HSE06@PBE gives monoclinic WMoS₄ in Pm, #6 (under biaxial strain of +1% in the (001) plane, other dimensions fixed) a theoretical band gap of 1.30 eV. Experiment gives unstrained WMoS4 (alloy, P63/mmc) a band gap of 1.4 eV (photoluminescence at ambient conditions).

GGA-PBEsol predicts that orthorhombic Ni₂GaBi in Pmc2₁, #26 (-1.2% [001] uniaxial strain) has a theoretical band gap of 0.00 eV.

r²SCAN predicts that rock-salt AgBr in Fm-3m, #225 has a theoretical band gap of 1.25 eV. As measured, it has a band gap of 2.7 eV (indirect).

GW (G0W0@PBE) predicts that wurtzite GaN in P63mc (+0.5% biaxial strain in the (0001) plane) has a theoretical band gap of 3.06 eV. In experiments on unstrained GaN (P63mc), the band gap is 3.34 eV.

GW (G0W0@PBE) predicts that trigonal Mo₂SSe₃ in P3m1, #156 has a theoretical band gap of 1.06 eV.

RPBE predicts that trigonal SrNbBiS₆ in P312, #149 has a theoretical band gap of 0.00 eV.

r²SCAN gives W2MoO9 in Cmmm (+2% biaxial strain in the (010) plane) a theoretical band gap of 0.47 eV.

HSE06@PBE predicts that trigonal MgCdCa₂O₄ in P3m1, #156 has a theoretical band gap of 2.53 eV.

GGA-PBE predicts that monoclinic TiTa₂NbN₄ in P2/m, #10 has a theoretical band gap of 0.00 eV.

HSE06+D3(BJ) gives a sheet of ScAsSe2Te a theoretical band gap of 0.61 eV.

GGA-PBE gives wurtzite AlSb (-1.2% (0001) biaxial strain) a theoretical band gap of 1.03 eV. Experimentally, unstrained AlSb (zincblende, F-43m) has a band gap of 1.58 eV (300 K).

LDA predicts that monoclinic Mg₂ZnCl₆ in C2/m, #12 (+2% (100) biaxial strain) has a theoretical band gap of 4.28 eV.